Simulation summary

| crystal | symmetry | system | method | calculated E_g [eV] | experiment |
|---|---|---|---|---|---|
| In3GaP4 | Cm | - | HSE06@PBE | 1.31 | In0.75Ga0.25P (P63mc): band gap = 1.6 eV (nanostructure, 10 K, photoluminescence assigned to band-to-band emission) |
| Zn2PI | - | sheet | HSE06@PBE | 2.15 | - |
| α-GeSe | Pnma | sheet, 3 layers | rev-vdW-DF2 | 0.93 | GeSe (Pnma): band gap = 1.26 eV (nanostructure, 4 layers, diffuse reflectance) |
| orthorhombic NbYLa2O7 | Ama2 | - | HSE06@PBE | 4.87 | - |
| orthorhombic lithium metagermanate | Cmc21 | - | HSE06@PBE | 5.56 | optical gap = 6.0 eV |
| tetragonal BiTlF4 | P-421m | - | HSE06@PBE | 4.80 | - |
| trigonal Ga2AlIn9Te3Se9 | P31m | - | HSE06+D3(BJ) | 0.88 | - |
| MgCdTe2 | P3m1 | - | PBE0@PBE | 2.80 | - |
| cubic nickel(II) sulfide | Fm-3m | (0 0 1) surface plane, slab thickness = 18.6 Å | PBEsol | 0.00 | bulk NiS (hexagonal NiAs-type, low-temperature phase, P63/mmc): band gap = 0.15 eV (single crystal, optical reflectivity) |
| zinc-blende gallium phosphide | F-43m | (1 1 0) surface plane, slab thickness = 11.7 Å | LDA | 1.00 | GaP (F-43m): band gap = 2.25 eV (p-type) |
| NbTa2N3 | - | (10-10) surface slab, thickness t ≈ 14 Å (ordered-cell indices), P substitution at the outermost N sites | LDA | 0.00 | - |
| monoclinic Ti2GeO6 | C2 | - | PBE | 3.64 | - |
| aluminum arsenide | - | (110) surface slab, around 8 angstroms thick, outermost arsenic swapped out for antimony | PBE0@PBE | 1.67 | - |
| BaZnAsF | P4/nmm | (100) surface, 8.4 Å film | GLLB-SC | 1.71 | - |
| CsCl-type CsI | Pm-3m | (110) surface, 16.5 Å film | PBE | 3.36 | bulk CsI (Pm-3m): band gap = 6.2 eV |
| rhombohedral ordered Ga0.2Al0.8P | R3m | (11-20) surface plane, slab thickness = 5.8 Å | SCAN | 0.67 | - |
| 1T-HfS2 | P-3m1 | sheet, 2 layers | HSE06@PBE | 2.07 | HfS2 (P-3m1): band gap = 2.06 eV (an indirect gap, at 20 K, by optical transmittance and thermoreflectance, on a single crystal) |
| cubic ordered BeTe0.25Se0.75 | P-43m | - | PBEsol | 1.86 | - |
| monoclinic ReMo2S3Se3 | Cm | freestanding sheet, layer count 2 | rev-vdW-DF2 | 0.00 | - |
| monoclinic Pt3Pd3SiGe2 | Pm | - | PBE | 0.00 | - |
| orthorhombic MoTaWNb2 | Amm2 | - | SCAN | 0.00 | - |
| triclinic Al3Ga2InAs4P2 | P1 | - | PBEsol | 1.12 | - |
| Sb4S3Te3 | C2/m | sheet, 2 layers | HSE06@PBE | 0.62 | - |
| InAlS3 | P63/mmc | (10-10) surface, 13.5 Å film | HSE06@PBE | 1.83 | - |
| AgGaSeS | I212121 | - | HSE06@PBE | 1.76 | AgGaSeS (alloy, I-42d): band gap = 2.33 eV (nanostructure, UV-vis absorption edge extrapolation) |
| ZnSiN2 | R3m | - | HSE06@PBE | 2.06 | - |
| tetragonal strontium gallium tantalate | I4/m | - | HSE03 | 5.43 | - |
| W2MoGe6 | C222 | - | PBE | 0.00 | - |
| trigonal Sc2Ge2Se5 | P-3m1 | freestanding sheet, 1L nanosheet | HSE06 | 1.35 | - |
| hexagonal ordered In0.5Ga0.5Se | P63mc | freestanding sheet, layer count 2 | HSE06@PBE | 1.68 | - |
| 3R-tungsten disulfide | - | freestanding sheet, 1L nanosheet | PBE0 | 2.98 | WS2 (R3m): optical gap = 2.0 eV (nanostructure, 1 layer, 295 K, photoluminescence) |
| vacancy-ordered double perovskite WRb2Cl6 | - | (1 1 1) surface plane, slab thickness = 5.7 Å | r2SCAN+rVV10 | 0.00 | - |